DFT results

[HSE06 hybrid DFT] TiPtCu4 [F-43m]: formation enthalpy = -0.27 eV/atom
[HSE06 hybrid DFT] Cd1 Hg1 Te4 Zn2 [Cm]: volume = 32.1 Å³/atom
[PET-MAD-S 1.6 (machine-learned potential)] Al3 Pd2 Sr1 [P6/mmm]: softest optical mode frequency at q = 0 (negative if unstable) = 105.4 cm-1
[r2SCAN meta-GGA] Cu1 Si1 [Immm]: electronic density of states near the Fermi level (within about 0.2 eV) = 0.242 states/eV per atom, average v_F = 8.613 10⁵ m/s
[DFT (PBEsol)] Al3 As7 Ga2 Y2 [R3m]: m_e* = 0.09 m_e
[MACE-MPA-0 (machine-learned potential)] O8 P2 Sr1 Zr1 [C2/m]: softest optical mode frequency at q = 0 (negative if unstable) = -37.18 cm-1
[r²SCAN+D3(BJ)] HfN2O6F2 [P-3m1]: theoretical energy band gap = 3.40 eV
[MS2] Al2 As2 In1 P1 [I-4m2], under an applied pressure of 1 GPa: theoretical energy band gap = 1.57 eV
[rigid-ion Morse (force field)] O8 Sn1 Ti3 [C222]: maximum zone-centre vibrational frequency of the computational cell = 877.6 cm-1, alloy formation enthalpy from the I41/amd parent compounds TiO2 and SnO2 = 5.001 meV atom⁻¹
[HISS+SOC] Ba4CaBi2O2 [P4/mmm]: B_0 = 41 GPa
[HSE06 hybrid DFT] orthorhombic CsPbBr3: theoretical energy band gap = 3.72 eV
[DFT (PBEsol)] Ba1 N1 Nb1 O2 [P4mm]: isotropic shear modulus μ (Hill approximation) = 76.15 GPa, VRH Young's modulus = 188.9 GPa, C11 = 311.4 GPa, C12 = 109.5 GPa, C13 = 84.22 GPa
[vdW-DF-cx] O2 Pd1 Rh1 [R-3m]: electronic density of states near the Fermi level (within about 0.2 eV) = 0.182 states/eV per atom, average v_F = 4.841 10⁵ m/s
[PBEsol+D3(BJ)] Cu1 Ga1 I4 [I-4], under an applied pressure of 1 GPa: theoretical energy band gap = 1.20 eV
[HSE06 hybrid DFT] Ag2 Na2 Se4 Ti1 [C222]: theoretical min. direct gap = 2.070 eV, harmonic mean of the directional hole effective masses = 0.626 m_e
[MACE-MPA-0 (machine-learned potential)] CsCl-type CoFe: volume = 11.7 Å³/atom [measured: volume 11.66 Å³/atom (diffraction)]
[DFT (PBEsol)] MgSn2As2 [C2/m]: electronic density of states near the Fermi level (within about 0.4 eV) = 0.281 states/eV per atom
[r²SCAN+rVV10] MnPtSe4 [P-1]: B_0 = 42 GPa
[r2SCAN meta-GGA] Si1 Te2 [I-42d]: C44 = 19.97 GPa, maximum zone-centre vibrational frequency of the computational cell = 377.5 cm-1, Hill-averaged Poisson ratio = 0.230, longitudinal wave velocity of the polycrystalline aggregate = 2.692 km s⁻¹, transverse elastic wave velocity in the polycrystal = 1.594 km s⁻¹, Debye temperature Θ_D from the average sound velocity = 161.4 K
[MACE-MPA-0 (machine-learned potential)] Ti4GaC2S [P-6m2]: B_0 = 159 GPa
[optB88-vdW] Se1 Zr2 [P6_3/mmc]: electronic density of states near the Fermi level (within about 0.2 eV) = 0.516 states/eV per atom
[r²SCAN+D4] Cu1 N2 P1 [I-42d], -1.2% axial strain in the [001] direction: theoretical min. direct gap = 2.358 eV
[optPBE-vdW] Cd2 Hg1 Se1 Te2 [C2]: volume = 30.9 Å³/atom
[HSE06 hybrid DFT] F2 Ra1 [Fm-3m]: volume = 21.8 Å³/atom [measured: volume 21.52 Å³/atom (diffraction)]